First-principles data

ordered Hf0.25Zr0.75N (space group P-3m1, trigonal) (P = 12 GPa) was studied in PBEsol, where its density of states within about 0.4 eV of the Fermi level equals 0.248 states/eV per atom.

Ta2Mo2Ge3Si5 (space group Amm2) was studied in revTPSS, where its density of states within about 0.4 eV of the Fermi level equals 0.281 states/eV per atom.

Nd2V2O7 (space group Fd-3m, cubic) (under biaxial strain of +3% in the (001) plane, other dimensions fixed) was studied in PBEsol, where its density of states within about 0.4 eV of the Fermi level equals 1.307 states/eV per atom, its spin polarisation near the Fermi level equals 99.22 %, its largest spin moment on one atom equals 2.880 μB and its mean in-plane stress, positive in tension equals 11.73 GPa.

Within PBEsol, hexagonal pentatantalum trisilicide (biaxial ε_∥ = -2%, (0001) plane) is found to have a density of states within about 0.4 eV of the Fermi level of 0.584 states/eV per atom.

KFe2Se3 (space group Cmcm, orthorhombic) was studied in AM05, where its density of states within about 0.4 eV of the Fermi level equals 0.771 states/eV per atom, its spin polarisation near the Fermi level equals 14.08 % and its largest spin moment on one atom equals 2.513 μB. In experiments on it, the ordered moment is 2.1 μB (for Fe, 5 K, neutron powder diffraction).

Within PBEsol, orthorhombic ditungsten carbide is found to have a density of states within about 0.4 eV of the Fermi level of 0.470 states/eV per atom.

Within PBE, TiW3Co8 (space group P-4m2, tetragonal) (lattice parameters set to TiNb3Co8 values) (remark: doubtful: the run may have ended in a false, metastable or unconverged electronic or spin state) is found to have a density of states within about 0.4 eV of the Fermi level of 1.616 states/eV per atom and a largest spin moment on one atom of 0.000 μB.

Au6SbAsO8 (space group P23, cubic) (lattice parameters set to Ag6SbAsO8 values) was studied in LDA, where its density of states within about 0.4 eV of the Fermi level equals 0.479 states/eV per atom.

Zr4SSeTe6 (space group Pm) was studied in WC (remark: doubtful), where its density of states within about 0.4 eV of the Fermi level equals 0.492 states/eV per atom.

ordered Hf0.25Ti0.75Si (space group P2_1/m, monoclinic) (-2.25% axial strain in the [100] direction) was studied in PBEsol, where its density of states within about 0.4 eV of the Fermi level equals 0.387 states/eV per atom.

iron(II) iodide (space group P-3m1, trigonal) was studied in LDA, where its density of states within about 0.4 eV of the Fermi level equals 1.276 states/eV per atom and its largest spin moment on one atom equals 3.234 μB. Experimentally, FeI2 (P-3m1) has an ordered moment of 3.7 μB (for Fe).

m-Ni4B3 (biaxial ε_∥ = +2%, (100) plane) was studied in vdW-DF-C09, where its density of states within about 0.4 eV of the Fermi level equals 0.432 states/eV per atom, its energy relative to the unstrained cell equals 6.878 meV/atom and its mean in-plane stress, positive in tension equals 6.585 GPa.

Within PBEsol, Al3Te4 (space group Fd-3m, cubic) (lattice parameters set to In3Te4 values) is found to have a density of states within about 0.4 eV of the Fermi level of 0.339 states/eV per atom.

Within PBEsol, AgMn4O8 (space group R-3m, rhombohedral) (remark: doubtful) is found to have a density of states within about 0.4 eV of the Fermi level of 0.327 states/eV per atom and a spin polarisation near the Fermi level of -96.21 %.

NbWAl10 (space group R-3, rhombohedral) (+2% strain along the [0001] axis, no transverse cell relaxation) was studied in PBEsol, where its density of states within about 0.4 eV of the Fermi level equals 0.237 states/eV per atom, its energy relative to the unstrained cell equals 5.181 meV/atom and its uniaxial stress, positive in tension equals 5.238 GPa.

CuNi4GaSe8 (space group F-43m, cubic) (biaxial ε_∥ = -1.5%, (110) plane) was studied in PBE, where its density of states within about 0.4 eV of the Fermi level equals 0.582 states/eV per atom.